Computed values

## ZrSi4C2Ge3 in Imm2, no. 44
HSE06 results
density of states within about 0.2 eV of the Fermi energy: 0.265 states/eV per atom

## ordered Ba0.5Sr0.5Mg2InGa in Amm2, no. 38
MS0 results
cell volume per atom: 27 Å3/atom

## Mo2WAl in Fm-3m, no. 225
PBEsol results
remark: doubtful: two programs disagree under PBEsol
e-ph coupling constant: 0.560

## Pd7Li in Fm-3m, no. 225, at the lattice parameters of Pd7Ni
r2SCAN results
lowest ω_opt(Γ) (< 0 if imaginary): 93.77 cm-1

## Ni3ZnSi2 in P6/mmm, no. 191
MACE-MPA-0 (machine-learned potential) results
elastic stiffness constant C44: 70.92 GPa
Voigt-Reuss-Hill Poisson ratio ν_VRH: 0.267
polycrystalline P-wave velocity: 6.560 km/s
isotropic aggregate V_S: 3.700 km/s
Debye temperature (elastic): 516.4 K

## Ta2PtPd in Cmmm, +1.5% biaxial strain in the (001) plane
r2SCAN results
density of states within about 0.2 eV of the Fermi energy: 0.601 states/eV per atom
mean magnitude of the group velocity on the Fermi surface: 5.661 10⁵ m/s
avg. in-plane stress (+ = tension): 7.232 GPa

## SnNiSb in F-43m, no. 216
MACE-MPA-0 (machine-learned potential) results
lowest ω_opt(Γ) (< 0 if imaginary): 118.5 cm-1

## RuAl2 in Fddd, no. 70, +1% (100) biaxial strain
rev-vdW-DF2 results
remark: doubtful: the gap is so narrow that the bands may be crossed or inverted
theoretical energy band gap: 0.0 eV
experiment: unstrained RuAl2 (Fddd): band gap = 0.3 eV (polycrystal, 95% dense, Arrhenius fit of resistivity above 500 K)

## Ba3Ca2Bi2O2 in P-4m2, no. 115, at the lattice parameters of Sr3Ca2Bi2O2
MACE-MPA-0 (machine-learned potential) results
lowest ω_opt(Γ) (< 0 if imaginary): -142.2 cm-1

## antiperovskite Sc3InN in Pm-3m, no. 221
PET-OMat-S (machine-learned potential) results
remark: without LO-TO splitting
highest optical phonon frequency at Γ: 465 cm-1

## CrNiF6 in R-3, no. 148
r2SCAN results
maximum local spin moment: 1.824 μB

## rhombohedral Al4C3 in R-3m, -1% biaxial strain in the (10-10) plane
r2SCAN results
cell volume per atom: 11 Å3/atom
experiment: unstrained Al4C3 (R-3m): volume = 11.42 Å³/atom (diffraction)

## spinel MgV2O4, under uniaxial strain of +1.6% in the [001] direction
SevenNet-0 (machine-learned potential) results
remark: not the ground state
lowest ω_opt(Γ) (< 0 if imaginary): -53.55 cm-1

## rutile SnO2 in P42/mnm
r2SCAN+D3(BJ) results
theoretical energy band gap: 1.8 eV
experiment: band gap = 3.5 eV (approximate)

## In2B2O4SeS in Cm, no. 8
r2SCAN results
remark: doubtful
electron effective mass: 0.37 m_e

## Zr3V3SiAs2 in P-62m, no. 189, at the lattice parameters of Zr3Ti3SiAs2
r2SCAN results
density of states within about 0.2 eV of the Fermi energy: 0.525 states/eV per atom
degree of spin polarisation around E_F: 8.14 %
maximum local spin moment: 1.560 μB

## LaNiGa in C2/m, no. 12
SevenNet-l3i5 (machine-learned potential) results
formation energy from the elements: -0.5 eV per atom

## Na4GaI5 in C2/m
r2SCAN results
average distance between I and its 6 nearest neighbours: 3.251 angstrom

## WIr in P4/mmm
r2SCAN results
phonon-induced electrical resistivity parallel to the basal plane at 300 K: 7.476 μΩ-cm
phonon resistivity ρ_ph parallel to c at T = 300 K: 8.110 μΩ-cm
e-ph coupling constant: 0.365
electron mean free path (EMFP) at 300 K: 12.91 nm

## TiTaSi in P4/nmm
r2SCAN results
c-axis resistivity scaling figure of merit (ρ_0λ): 22.35 10⁻¹⁶ Ω m²

## Al3SnCu2 in Fmm2, no. 42
PET-OMat-S (machine-learned potential) results
cell volume per atom: 16 Å3/atom

## HfNbV2N4 in P3m1, no. 156
r2SCAN+rVV10 results
remark: doubtful: the average over energy may be far from the value at the Fermi level itself, and can even change the other way
density of states within about 0.2 eV of the Fermi energy: 0.264 states/eV per atom

## Mo2IrSi3 in P4/mmm, no. 123
PET-OMat-S (machine-learned potential) results
lowest ω_opt(Γ) (< 0 if imaginary): 10.80 cm-1

## half-Heusler NbFeBi
DD-RSH-CAM results
theoretical energy band gap: 1.1 eV